First-principles data

| Formula | Symmetry | System | Functional | Remark | Result | experiment |
|---|---|---|---|---|---|---|
| spinel trinickel tetrasulfide | - | - | r2SCANh | - | spin magnetic moment of Ni 1.27 Bohr magnetons | - |
| Heusler AlVMn2 | Fm-3m, no. 225 | - | OFR2 | - | magnetic moment 0.50 μB per atom | saturation moment per atom 0.455 μB (L2_1) |
| rock-salt lanthanum nitride | - | - | MACE-MPA-0 (a learned potential that was trained on PBE), at its own relaxed structure and not DFT's | - | enthalpy of formation -1.33 eV per atom | formation enthalpy -72 kcal/mol (298 K) |
| tetragonal zirconium silicate | I41/amd, no. 141 | - | RPBE | - | c33 421 GPa; c44 94.7 GPa; c66 47.0 GPa | C33 490 GPa (zircon), C44 113.6 GPa (zircon), C66 48.5 GPa (zircon) |
| Cr3Si | Pm-3n | - | RPBE | - | magnetic moment 0.00 μB per atom | - |
| orthorhombic bismuth tungstate | Pca21, no. 29 | - | vdW-DF3-opt2 | - | unit cell dimension a 5.462 Å; b-axis lattice constant 16.538 Å; length of lattice vector c 5.454 Å | a = 5.434, b = 16.426, c = 5.456 Å (powder XRD, on the paper's own axes) |
| orthorhombic iron oxychloride | Pmmn, no. 59 | - | RPBE | it relaxed far from the starting structure; from a calculation that gave no moduli | c11 96.1 GPa; c12 41.5 GPa; c13 1.1 GPa; c33 3.2 GPa; c44 -0.1 GPa; c66 38.6 GPa | - |
| orthorhombic Cu3Bi6S10I | Pnma, no. 62 | - | rVV10 | - | unit cell dimension a 17.752 Å; b-axis lattice constant 4.057 Å; length of lattice vector c 27.607 Å | a = 17.476, b = 4.008, c = 27.391 Å (296 K, diffraction, on the paper's own axes) |
| hexagonal lutetium manganite | P63cm, no. 185 | - | HSE06+D3 | - | orientation-averaged shear modulus G 84.4 GPa; Young's modulus (isotropic average) 220 GPa; isotropic Poisson ratio ν 0.301; c11 251 GPa; c12 130 GPa; c13 137 GPa | - |
| tetragonal Ru2Ge3 | P-4c2, no. 116 | at the r2SCAN geometry | GLLB-SC | - | calculated Eg (direct) 0.25 eV | band gap 0.34 eV (tetragonal (high-temperature), high-temperature phase, from resistivity, resistivity vs temperature) |
| pyrophanite (manganese titanate) | - | - | MS2 | - | enthalpy of formation -2.60 eV per atom | formation enthalpy -1358.6 kJ/mol (pyrophanite, 298.15 K) |
| tetragonal bismuth copper oxyselenide | P4/nmm, no. 129 | - | r2SCAN+rVV10 | - | bulk modulus K 91 GPa | bulk modulus 83 GPa (powder, synchrotron XRD in diamond anvil cell) |
| orthorhombic GaY | Cmcm, no. 63 | - | GGA-PBEsol | - | unit cell dimension a 4.281 Å; b-axis lattice constant 10.786 Å; length of lattice vector c 4.016 Å | a = 4.302, b = 10.86, c = 4.073 Å (on the paper's own axes) |
| orthorhombic cadmium antimonide | Pbca, no. 61 | - | OFR2 | - | cell volume per atom 28.5 Å^3/atom | volume 28.46 Å³/atom (diffraction) |
| Cr3Si-type triniobium aluminide | - | - | revPBE+D3 | - | magnetic moment 0.00 μB per atom | - |
| BaHgS2 | Pmc21 | - | r2SCAN0 | - | calculated Eg (direct) 2.90 eV | - |
| orthorhombic Rb3Ti3O20P5 | Pca21, no. 29 | - | r²SCAN | - | E_coh 5.66 eV per atom | - |
| scheelite-type CaMoO4 | I41/a | - | r2SCANh | - | cell volume per atom 12.9 Å^3/atom | volume 12.98 Å³/atom (diffraction) |
| BaFe2Se3 | Pnma | - | rev-vdW-DF2 | - | calculated energy gap 0.06 eV | band gap 0.25 eV (single crystal, 300 K, optical conductivity onset from reflectivity) |
| pyrochlore Y2Ti2O7 | Fd-3m | - | r2SCAN+rVV10 | - | E_coh 7.21 eV per atom | - |
| tetragonal Au2Ti | I4/mmm, no. 139 | - | r2SCANh | in its own antiferromagnetic order | magnetic moment 0.00 μB per atom | - |
| chalcopyrite silver aluminium selenide | - | - | revPBE+D3 | - | unit cell dimension a 5.965 Å; length of lattice vector c 10.722 Å | a = 5.968 Å |
| spinel mercury chromium selenide | - | - | BLYP | - | longitudinal sound speed cl 3.79 km/s; transverse acoustic velocity 1.99 km/s; θD 226 K | Debye temperature 540 K (spinel, high temperature range) |
| half-Heusler BiPdLa | - | - | PBE+D3 | - | cell volume per atom 26.9 Å^3/atom | - |